Calculated properties

| Crystal | Symmetry | Case | Method | Remark | Result | measured |
|---|---|---|---|---|---|---|
| hexagonal Ru₅Cu | P6̄m2 | - | PBEsol | - | V/N 13 A^3/atom | - |
| Ti2NiSi | P4/mmm | on the lattice of V2NiSi | r2SCAN | - | average nearest-neighbor distance 2.468 Å; avg. NN distance at the Ti site (12 neighbors) 2.579 Å | - |
| orthorhombic ordered InP₀.₈As₀.₂ | Imm2 | - | r2SCAN+D3(BJ) | - | average electron effective mass 0.06 m₀ | - |
| rhombohedral Pt₃Cu₂ | R3̄m | P = 16 GPa | r2SCAN | without LO-TO splitting | highest Γ-point phonon frequency 280 cm⁻¹ | - |
| tetragonal HfZrSi₂O₈ | I4̄m2 | - | r2SCAN | - | crystallographic density Dx 5.782 g/cm^3; average nearest-neighbor distance 1.707 Å; lattice parameter a 6.603 Å; c-axis length 5.980 Å; average distance d_avg from Si to the 4 nearest atoms 1.623 Å | - |
| hexagonal GdNiAs | P6₃/mmc | with the lattice vectors of LaNiAs | OFR2 | - | density of states within about 0.2 eV of the Fermi energy 0.432 states/eV per atom; electron spin polarization in an energy window around EF 29.68 %; maximum spin magnetic moment on a single atom 6.702 μ_B | - |
| triclinic ScTeSe | P1 | - | PBEsol | - | V/N 23 A^3/atom | - |
| rhombohedral ordered Ga₀.₅Al₀.₅P | R3m | +1.5% (0001) biaxial strain | r2SCAN | - | lowest ω_opt(Γ) (< 0 if imaginary) 97.92 cm⁻¹ | - |
| K4Na2AsP | P-6m2 | - | PET-OMat-S+D3(BJ) (machine-learned potential) | without LO-TO splitting | highest Γ-point phonon frequency 180 cm⁻¹ | - |
| orthorhombic Al₂Se₂Te | Immm | - | WC | - | ΔEf -0.6 eV atom⁻¹ | - |
| monoclinic I₂BrF | C2/m | - | r2SCAN+D3(BJ) | - | ΔEf -0.7 eV atom⁻¹ | - |
| rutile MoO₂ | - | +1.2% [110]/[001] shear strain | r2SCAN | - | net magnetization 0.7 Bohr magnetons per atom | - |
| W3Nb | Cmcm | - | r2SCAN+D3(BJ)-ATM+SOC | - | density of states within about 0.2 eV of the Fermi energy 0.310 states/eV per atom | - |
| tetragonal HfZrNb₂Si₂ | I4mm | - | PBEsol | without LO-TO splitting | highest Γ-point phonon frequency 363 cm⁻¹ | - |
| monoclinic AgAlS₂ | C2/c | - | r2SCAN | - | ΔEf -0.8 eV atom⁻¹ | - |
| orthorhombic MnCo | Pmma | +0.5% (001) biaxial strain | PET-OMat-S (machine-learned potential) | - | V/N 10 A^3/atom | - |
| tetragonal SrHfO₃ | I4/mcm | -0.75% (110) biaxial strain | optB88-vdW | - | V/N 14 A^3/atom | - |
| tetragonal Pb₃SnS₄ | P4/mmm | - | r2SCAN-L | - | V/N 26 A^3/atom | - |
| cubic Co₆In₂CN | Fm3̄m | - | LDA | doubtful | formation energy referenced to the Pm3̄m phases of Co₃InN and Co₃InC 7.986 meV per atom | - |
| InSb-I | - | P = 3 GPa | PBEsol+SOC | - | calculated E_gap 0.0 eV | InSb (sphalerite, F-43m) at ambient pressure: band gap 0.17 eV (300 K, direct) |
| tetragonal Y₄Ti₄Si₃Ge | I4mm | - | PET-OMat-S (machine-learned potential) | without LO-TO splitting | highest Γ-point phonon frequency 295 cm⁻¹ | - |
| LaTi2PdRh | I4mm | - | LDA | - | density of states within about 0.2 eV of the Fermi energy 0.788 states/eV per atom | - |
| trigonal SrTbZn₂Ga₂ | P3̄m1 | - | PBEsol | - | bulk modulus B0 55 GPa | - |
| Pd2Si | Immm | on the lattice of Cu2Si | PBEsol | - | density of states within about 0.2 eV of the Fermi energy 0.411 states/eV per atom; ⟨vF⟩ 7.804 10⁵ m/s; isotropically averaged Drude plasma energy 7.964 eV; mean ρ0 × λ over crystal directions 6.797 10⁻¹⁶ Ω m² | unstrained Pd2Si (P-62m): plasma energy 2.8 eV (Drude fit to optical constants) |